Computed values

When c-Zr3N4 [I-43d] is calculated with PET-OMat-S (machine-learned potential), the mean atomic volume is 11 Å^3/atom. In the lab, it shows a volume of 10.94 Å³/atom (diffraction).
We ran r2SCAN+SOC on hexagonal TlRbTe2 [P63/mmc, #194] and found that its mean atomic volume is 38 Å^3/atom.
We ran GGA-PBE on lacunar spinel AlMo4S8 [F-43m, #216] (-0.75% biaxial strain in the (001) plane) (remark: doubtful: the average over energy may be far from the value at the Fermi level itself, and can even change the other way) and found that its D(E) averaged from about 0.4 eV below to about 0.4 eV above EF is 0.370 states/eV per atom.
We ran r2SCAN meta-GGA on a sheet of SnSe2 and found that its calculated smallest valence-to-conduction band gap at the same k-point is 1.456 eV.